Calculated properties

Calculations on NaHgB2C2 [P-3m1] with rVV10 yield a formation energy of 0.15 eV atom⁻¹.

As measured, InN (P63mc) has a volume of 15.39 Å³/atom (diffraction). With PBEsol, we obtain for hexagonal InN an average volume per atom of 15.5 Å³/atom.

With r2SCAN, we obtain for zinc-blende BeTe a direction-averaged hole mass m$_h$ (harmonic mean) of 0.287 mₑ and a melting temperature of 1667 K.

Calculations on NaMnVF6 [P42nm] (+0.5% biaxial strain in the (001) plane) with PBEsol yield a density of states within about 0.4 eV of the Fermi energy of 0.459 states/eV per atom, a spin polarisation of the electronic states near the Fermi level of 100 %, a largest single-site spin moment (m$_{max}$) of 4.419 μ_B, an elastic strain energy of 0.082 meV atom⁻¹ and an avg. in-plane stress (+ = tension) of 0.526 GPa.